Simulation summary

At the TM level, LaTeO3F (space group P-1, #2) (+1% uniaxial strain along [100]) shows a computed band gap of 3.8 eV.
According to r2SCAN+D4+SOC, AgSbTe (space group C2/m) has a computed band gap of 0.0 eV.
According to r2SCAN-L, W3VCN (space group Imm2, #44) (-1.5% biaxial strain in the (010) plane) has a computed band gap of 0.0 eV.
At the r2SCAN level, AgAl3P2Te2 (space group P-4m2, #115) (on the lattice of AgAl3As2Te2) shows a computed band gap of 1.0 eV.
At the evGW0@PBEsol level, Cs2TlVSe4 (space group I-42m, #121) (at 0.5 GPa) shows a computed band gap of 3.4 eV.
At the AM05 level, Zr2CuAl (space group I4/mmm, #139) shows a computed band gap of 0.0 eV.
At the vdW-DF-cx level, B2Al4P5As (space group P3m1, #156) (-0.75% biaxial strain in the (0001) plane) shows a computed band gap of 0.5 eV.
At the HSE06 level, NaCa2BiO (space group P4/mmm, #123) shows a computed band gap of 1.3 eV.
According to HSE06, Cu3Al (space group P4/mmm, #123) has a computed band gap of 0.0 eV.
According to HSEsol, In2GaP3 (space group Cmc21) has a computed band gap of 1.6 eV.
According to optB88-vdW, W2IrRu (space group P4/mmm, #123) has a computed band gap of 0.0 eV.
In the lab, unstrained SiC (2H, P63mc) shows a band gap of 3.2 eV. At the LDA level, 2H-SiC (+2.4% biaxial strain in the (11-20) plane) shows a computed band gap of 2.0 eV.
According to HSE06, Zn5Ag (space group P4/mmm) has a computed band gap of 0.0 eV.
At the HSE06+D3(BJ) level, MgBiSbF12 (space group P1, #1) (-1.5% biaxial strain in the (001) plane) shows a computed band gap of 5.2 eV.
According to PBEsol, KLu2FeS6 (space group R-3, #148) has a computed band gap of 0.0 eV.
According to HSE06, WNbC2 (space group Amm2, #38) (on the lattice of WMoC2) has a computed band gap of 0.0 eV.
At the LDA level, Pt2CuIn (space group Fm-3m, #225) shows a computed band gap of 0.0 eV.
In the lab, ZnO (P63mc) shows a band gap of 3.2 eV (300 K). According to HSE12s, h-BN-type ZnO (space group P63/mmc, #194) has a computed band gap of 3.1 eV.
At the HSE12 level, LaEuPo2 (space group P4/mmm) shows a computed band gap of 0.0 eV.
According to LAK, KPF6 (space group R-3, #148) has a computed band gap of 8.7 eV.
At the GLLB-SC level, Cs2AuCl (space group Cmcm, #63) shows a computed band gap of 2.4 eV.
At the rev-vdW-DF2 level, Al2BPAs2 (space group P3m1) (at 6 GPa) shows a computed band gap of 0.6 eV.
According to DSH, LuFCl2 (space group C2/c, #15) (at 12 GPa) has a computed band gap of 7.8 eV.
According to r2SCAN, PrIrPt (space group Imma, #74) has a computed band gap of 0.0 eV.
When LaGe (Pnma) is measured, the band gap is 0 eV (metallic, no gap). At the HSE06 level, LaGe (space group Pnma, #62) shows a computed band gap of 0.0 eV.
As measured, unstrained As2Se1.5Te1.5 (alloy, amorphous) has an optical gap of 0.94 eV (optical absorption edge). According to GLLB-SC, ordered As2Se1.5Te1.5 (space group Cm, #8) (-1% biaxial strain in the (100) plane) has a computed band gap of 0.8 eV.
According to HSEsol, Sr2CuZn (space group R3m) (+2.4% uniaxial strain along [11-20]) has a computed band gap of 0.0 eV.
According to HSE06, Sr5Ca3Ru2N8 (space group P1) has a computed band gap of 0.9 eV.
At the WC level, ordered Sn0.25Si0.25Ge0.5 (space group Pmm2, #25) (-1.6% uniaxial strain along [100]) shows a computed band gap of 0.0 eV.
According to r2SCAN, Cd2HgZnTe4 (space group Cm, #8) has a computed band gap of 0.7 eV.
Experiment gives MgZnO2 (alloy, P63mc) a band gap of 4.5 eV (film). According to HSE06, MgZnO2 (space group Pmmn) (+3% biaxial strain in the (100) plane, other dimensions held) has a computed band gap of 3.8 eV.
At the PBEsol level, PbNb2GaSb2 (space group P-4m2, #115) shows a computed band gap of 0.0 eV.